MoGeSi (Cmcm) by PBE -> average volume per atom 14.5 A^3/atom
BaMnO3 (P63mc), +1.5% biaxial strain in the (0001) plane by PBEsol -> average volume per atom 13.8 A^3/atom; vs lab value: unstrained BaMnO3 (P63/mmc): volume 13.03 Å³/atom (diffraction)
Ni-Zn-Ga-Bi compound Ni3Zn3GaBi (Amm2) by PET-OMat-S (machine-learned potential) -> average volume per atom 15.4 A^3/atom
Al3Si6N11 (P4bm) by PET-OMAD-S (machine-learned potential) -> average volume per atom 10.9 A^3/atom
Pb2FeI6 (Fm-3m) by LDA -> average volume per atom 30.4 A^3/atom
Fe-Pt-Ni compound Fe2Pt3Ni3 (P4mm), uniaxially strained by -1% along [001] by PBEsol -> average volume per atom 12.5 A^3/atom
CuPt-type InAlP2 by PBE -> average volume per atom 23.5 A^3/atom
Ni-Ag-Sn compound Ni3Ag3Sn2 (Amm2), -2% equibiaxial strain in (001) by PET-OMat-S (machine-learned potential) -> average volume per atom 16.0 A^3/atom